Calculated properties

crystal; symmetry; system; experiment; functional; average volume per atom [Å³ per atom]
Br2 H4 Mo1 Rb2; I4/mmm, no. 139; -; -; r2SCAN+rVV10; 22
antifluorite sodium monosulfide; Fm-3m, no. 225; -; volume = 23.39 Å³/atom (diffraction); r²SCAN; 23
Mg4AlNbO8; F-43m; -; -; LAK; 10
Al3 Ca3 Cu1 Ge2; P-62m, no. 189; -; -; PBEsol; 20
F4 H2 Hg1; C2/m, no. 12; at 3 GPa; -; optB88-vdW; 11
Pt2 W1; Immm, no. 71; -; -; PET-OMAD-S (machine-learned potential); 15
Br4 Pb1 Sr1; P4/mmm, no. 123; -; -; MS1; 34
Mg2 S1 Te1; P3m1, no. 156; at 1 GPa; -; PET-OMAD-S (machine-learned potential); 27
TiHfNbC3; Imm2; -; -; r²SCAN; 11
aluminum orthotantalate (AlTaO₄); P2/c, no. 13; -; AlTaO4 (C2/m): volume = 11.73 Å³/atom (diffraction); PBEsol; 10
Ba1 H3 In3 Sn3 Sr2; R3, no. 146; -; -; PET-OMat-S (machine-learned potential); 26
Hf1 Na2 O6 Te1; R-3, no. 148; -; -; r²SCAN; 12
In1 Mg1 Rh1 Ti1; F-43m, no. 216; -; -; r²SCAN; 17
Ga1 Na1 S4 Sn1; I-4, no. 82; -; -; r2SCAN+SOC; 26
Br1 Ca1 I2 K1; Cmcm, no. 63; -; -; PET-OMat-S+D3(BJ) (machine-learned potential); 36
chalcopyrite CuBSe₂; I-42d, no. 122; -; -; PBEsol; 17